Calculated properties

| compound | symmetry | functional | remark | bulk modulus B<sub>0</sub> [GPa] | measured |
|---|---|---|---|---|---|
| GePdPtSi | #6 | SevenNet-l3i5 (machine-learned potential) | - | 141 | - |
| Ge<sub>2</sub>TiW | #25 | PET-OMat-S (machine-learned potential) | - | 155 | - |
| AgCl<sub>8</sub>CuIn<sub>2</sub> | #81 | SevenNet-l3i5 (machine-learned potential) | doubtful: it relaxed to a cell whose proportions differ from the given one's by over 8% | 6 | - |
| CdCr<sub>2</sub>Te<sub>4</sub> | #227 | SevenNet-l3i5 (machine-learned potential) | - | 52 | - |
| InN<sub>3</sub>ScY | #107 | DFT (PBEsol) | - | 178 | - |
| cubic titanium(IV) sulfide | - | DFT (LDA) | - | 62 | TiS2 (P-3m1): bulk modulus = 45.9 GPa |
| silicon carbide | #44 | DFT (PBE) | - | 197 | SiC (cubic, F-43m): bulk modulus = 225 GPa |
| InAl3O6 | R3 | SevenNet-0 (machine-learned potential) | - | 194 | - |
| K2TlIn | F-43m | PET-OMat-S (machine-learned potential) | - | 13 | - |
| rock-salt InAs | Fm-3m | revPBE+D3(BJ) | - | 74 | bulk modulus = 40.6 GPa (rock-salt, high-pressure phase, extrapolated to zero pressure, EDXD) |
| AgCu<sub>2</sub>Sn | #156 | MACE-MPA-0 (machine-learned potential) | - | 70 | - |
| As<sub>3</sub>CsHg<sub>4</sub> | #123 | PET-MAD-S 1.6 (machine-learned potential) | doubtful: it relaxed to a cell whose proportions differ from the given one's by over 8% | 24 | - |
| B2NP | P-6m2 | rev-vdW-DF2 | - | 93 | - |
| NaLiY2Se4 | Cm | SevenNet-l3i5 (machine-learned potential) | - | 39 | - |
| ordered Ir<sub>2</sub>Ge<sub>0.5</sub>Si<sub>0.5</sub> | #166 | PET-OMat-S (machine-learned potential) | - | 232 | - |
| As<sub>2</sub>GeOSi | #9 | DFT (PBEsol) | - | 29 | - |
| indium(III) phosphate | #152 | MACE-MPA-0 (machine-learned potential) | - | 23 | InPO4 (Cmcm): bulk modulus = 97 GPa (powder, synchrotron XRD in a diamond anvil cell) |
| In3AlAs3Sb | Pmm2 | PET-OMAD-S (machine-learned potential) | - | 53 | - |
| IPW | #187 | DFT (LDA) | - | 82 | - |
| Fe<sub>3</sub>Mn | #65 | SevenNet-0 (machine-learned potential) | - | 212 | - |
| Hf5CN4 | R-3m | MACE-MPA-0 (machine-learned potential) | - | 274 | - |
| GaO<sub>6</sub>ScY<sub>2</sub> | #146 | MACE-MPA-0 (machine-learned potential) | - | 155 | - |
| CaF2-type nickel disilicide | - | DFT (PBEsol) | - | 159 | - |
| TiPN3 | Amm2 | PET-MAD-S 1.6 (machine-learned potential) | - | 174 | - |